| Formula | Space group | System | Method | Result | experiment |
|---|---|---|---|---|---|
| Mo3Ta | Immm, #71 | - | GGA-PBEsol | V/N 15.8 A^3/atom | - |
| Nb4Mo3Ru | Pmmm | - | revTPSS | electronic DOS in a window of about ±0.2 eV centered on the Fermi energy 0.591 states/eV per atom | - |
| CrGeAl2 | I4/mmm, #139 | P = 15 GPa | r²SCAN | electronic DOS in a window of about ±0.4 eV centered on the Fermi energy 0.397 states/eV per atom; maximum site-projected spin moment 2.265 μ_B | - |
| Mo5Nb2 | I4/mmm, #139 | uniaxially strained by +1.6% along [110] | GGA-PBEsol | electronic DOS in a window of about ±0.2 eV centered on the Fermi energy 0.537 states/eV per atom; energy difference ΔE with respect to the unstrained lattice 3.207 meV/atom; applied uniaxial stress (σ > 0 for tension) 3.897 GPa | - |
| RhHf | P4/mmm, #123 | - | r²SCAN | V/N 17.1 A^3/atom | RhHf (Pm-3m): volume 16.80 Å³/atom (diffraction) |
| VNb3Se10 | Pm, #6 | - | PET-MAD-S 1.6+D3(BJ) (machine-learned potential) | Voigt–Reuss–Hill shear modulus 10.23 GPa; Young's modulus E in the Hill approximation 26.89 GPa; Poisson's ratio (Hill) 0.315; polycrystalline longitudinal sound velocity 2.751 km s⁻¹; transverse elastic wave velocity in the polycrystal 1.431 km s⁻¹; Debye temperature from elastic wave velocities 159.8 K | - |
| Ga4TaZr | P6/mmm, #191 | - | PET-OMat-S (machine-learned potential) | V/N 17.2 A^3/atom | - |
| CaPS3 | R-3 | - | PET-OMat-S+D3(BJ) (machine-learned potential) | lowest zone-centre optic mode frequency (negative when imaginary) 62.16 cm⁻¹ | - |
| PbGe2Si5 | Pmm2, #25 | P = 2 GPa | r²SCAN | maximum first-shell bond length around germanium 2.405 Å; ΔV/V -2.417 % | - |
| SnKTe2 | I4/mcm, #140 | - | vdW-DF-cx | V/N 34.0 A^3/atom | - |
| Ni3Pt5Fe2 | C2/m, #12 | uniaxially strained by +1% along [010] | GGA-PBEsol | magnetic moment 0.95 μ_B/atom | - |
| Ir6ZrHfB | F-43m, #216 | +3% (001) biaxial strain, out-of-plane dimension fixed | r²SCAN | electronic DOS in a window of about ±0.2 eV centered on the Fermi energy 0.408 states/eV per atom; energy difference ΔE with respect to the unstrained lattice 51.51 meV/atom; half-trace of the in-plane stress tensor (compression negative) 17.43 GPa | - |